Formula & Space group & System & measured & Method & Result \\
\hline
tetragonal CuKPS4 & I-4, No. 82 & - & - & PBEsol+DMFT & calculated band gap 0.00 eV \\
trigonal Ni2InCuSn4 intermetallic & P-3m1, No. 164 & in the Ni2PdCuSn4 lattice & - & LAK & density of states within about 0.2 eV of the Fermi level 0.356 states/eV per atom \\
In3GaAl2N6 & P1 & - & - & PBEsol & mean electron mass 0.12 electron masses \\
tetragonal cerium zinc nickel nitride (Ce2ZnNiN) & P4/mmm, No. 123 & - & - & r²SCAN & energy of formation -0.44 eV per atom \\
rhombohedral N & R-3c, No. 167 & - & N2 (Pa-3): optical gap 8.5 eV (film, 6 K, VUV absorption) & DD-RSH-CAM & calculated band gap 14.97 eV \\
tetragonal lanthanum rhodium gallium silicide (LaRhGa4Si2) & P4/mmm, No. 123 & in the LaRhAl4Si2 lattice & - & PET-MAD-S 1.6 (machine-learned potential) & bulk modulus 92 GPa \\
trigonal TlMgO6Br & P-31m, No. 162 & - & - & r²SCAN & energy relative to the P312 order 385.4 meV/atom \\
La2Zr2SiO9 & C2/m & - & - & GW (G₀W₀@r2SCAN) & calculated band gap 5.99 eV \\